{"compound": "Cu5AgNi2", "space_group": "C2/m, #12", "method": "HSE06 hybrid DFT", "net magnetization [μ_B/atom]": 0.19}
{"compound": "FePdCu2", "space_group": "I-4m2", "system": "spins 120° spiral", "method": "HSE06 hybrid DFT", "net magnetization [μ_B/atom]": 0.00}
{"compound": "Ga2Mn2Sm", "space_group": "I4/mmm, #139", "method": "HSE06 hybrid DFT", "remark": "not the ground state", "net magnetization [μ_B/atom]": 2.51}
{"compound": "NpSO5", "system": "free-standing 2D crystal, in-plane εxx = εyy = +1.2%", "method": "N12", "net magnetization [μ_B/atom]": 0.14}
{"compound": "CoFePdNi", "space_group": "P2/m", "method": "WC", "net magnetization [μ_B/atom]": 1.39, "measured": "Fe0.25Co0.25Ni0.25Pd0.25 (alloy, Fm-3m): saturation moment per atom = 1.478 μB (magnetization isotherm at 50 K)"}
{"compound": "MnY2Mg2S6", "space_group": "C2/m, #12", "method": "GGA-PBEsol", "net magnetization [μ_B/atom]": 0.45}
{"compound": "Cr2Ti2HfN5", "space_group": "R3m, #160", "system": "ε_biax = +2.4% in the (0001) plane, all other strains zero", "method": "DFT-LDA", "net magnetization [μ_B/atom]": 0.53}
{"compound": "Co8Ir", "space_group": "I4/mmm, #139", "system": "at p = 16 GPa", "method": "DFT-LDA", "net magnetization [μ_B/atom]": 1.04}
{"compound": "MnTe2", "space_group": "R-3m, #166", "method": "rev-vdW-DF2", "net magnetization [μ_B/atom]": 0.93}
{"compound": "Fe2PtPdNi4", "space_group": "P4/mmm", "method": "HSE06 hybrid DFT", "net magnetization [μ_B/atom]": 1.39}
{"compound": "ScPd2Ni", "space_group": "P4/mmm", "system": "spins ferromagnetic", "method": "DFT-LDA", "net magnetization [μ_B/atom]": 0.00}
{"compound": "Ni2Cu4SiGeO10", "space_group": "Cm, #8", "method": "HSE06 hybrid DFT", "net magnetization [μ_B/atom]": 0.44}
{"compound": "ScAgCu2F8", "space_group": "I-4", "system": "+3.6% biaxial strain in the (001) plane, other dimensions held", "method": "PBE0", "net magnetization [μ_B/atom]": 0.17}
{"compound": "NiPtCo5Fe7", "space_group": "P4mm, #99", "system": "at p = 10 GPa", "method": "GGA-PBEsol", "net magnetization [μ_B/atom]": 2.00}
{"compound": "corundum-type V2O3", "space_group": "R-3c", "system": "+3% uniaxial strain along [11-20], other dimensions held", "method": "HSE06 hybrid DFT", "net magnetization [μ_B/atom]": 0.80}
{"compound": "CaMoF6", "space_group": "Fm-3m", "method": "WC", "net magnetization [μ_B/atom]": 0.25}
{"compound": "V2SnPt2S10", "space_group": "Cm", "system": "on the lattice of V2SnPt2Se10", "method": "r2SCAN+D3(BJ)", "net magnetization [μ_B/atom]": 0.14}
{"compound": "AlCo3WTi2Ge2", "space_group": "Pm, #6", "method": "HSE03", "net magnetization [μ_B/atom]": 0.33}
{"compound": "VTi3S4Te4", "space_group": "P3m1", "method": "r2SCAN+rVV10+SOC", "net magnetization [μ_B/atom]": 0.10}
{"compound": "NiAlNa2O4", "space_group": "P2/m, #10", "system": "at p = 6 GPa", "method": "r2SCAN meta-GGA", "remark": "not the ground state", "net magnetization [μ_B/atom]": 0.00}
{"compound": "CrZrSb", "space_group": "Pnma, #62", "system": "[010] axis strained by +1.6%, remaining dimensions unchanged", "method": "HSE06 hybrid DFT", "net magnetization [μ_B/atom]": 0.00}
{"compound": "CoNi4La2Si3", "space_group": "P-4m2, #115", "system": "+3.6% [100]/[001] shear strain", "method": "r2SCAN meta-GGA", "net magnetization [μ_B/atom]": 0.23}
{"compound": "NiSr3N2O", "space_group": "P4/mmm, #123", "method": "DFT-LDA", "remark": "not the ground state", "net magnetization [μ_B/atom]": 0.22}
{"compound": "NiRbCsF5", "space_group": "Imm2, #44", "method": "HSE06 hybrid DFT", "net magnetization [μ_B/atom]": 0.12}
{"compound": "Co8NiAg", "space_group": "P3m1", "system": "+3% biaxial strain in the (11-20) plane", "method": "OFR2", "net magnetization [μ_B/atom]": 1.43}
{"compound": "Pd2NpSi2", "space_group": "I4/mmm, #139", "system": "(110) biaxial strain, ε = +2.4%", "method": "DFT-LDA", "remark": "not the ground state", "net magnetization [μ_B/atom]": 0.74}
{"compound": "Pt2Ni7", "space_group": "P-62m, #189", "method": "GGA-PBEsol", "net magnetization [μ_B/atom]": 0.59}
{"compound": "MnC18N5H16O4", "space_group": "P-1, #2", "system": "uniaxially strained by +4.5% along [001]", "method": "RS-DDH", "net magnetization [μ_B/atom]": 0.09}
{"compound": "FeHfBC", "space_group": "P4/nmm, #129", "system": "(001) biaxial strain, ε = +1.5%", "method": "r2SCAN meta-GGA", "remark": "not the ground state", "net magnetization [μ_B/atom]": 0.39}
{"compound": "XA-type CoFe2Si", "system": "(001) biaxial strain, ε = +2%", "method": "r2SCAN meta-GGA", "net magnetization [μ_B/atom]": 1.36, "measured": "unstrained CoFe2Si (F-43m): saturation moment per atom = 1.3 μB (polycrystal, 1.8 K, SQUID magnetometry)"}
{"compound": "orthorhombic MnCoSi", "space_group": "Pnma", "method": "PBEsol+SOC", "net magnetization [μ_B/atom]": 1.18}
{"compound": "NbV2TiO8", "space_group": "P2/m, #10", "system": "at p = 2.5 GPa", "method": "LAK", "net magnetization [μ_B/atom]": 0.25}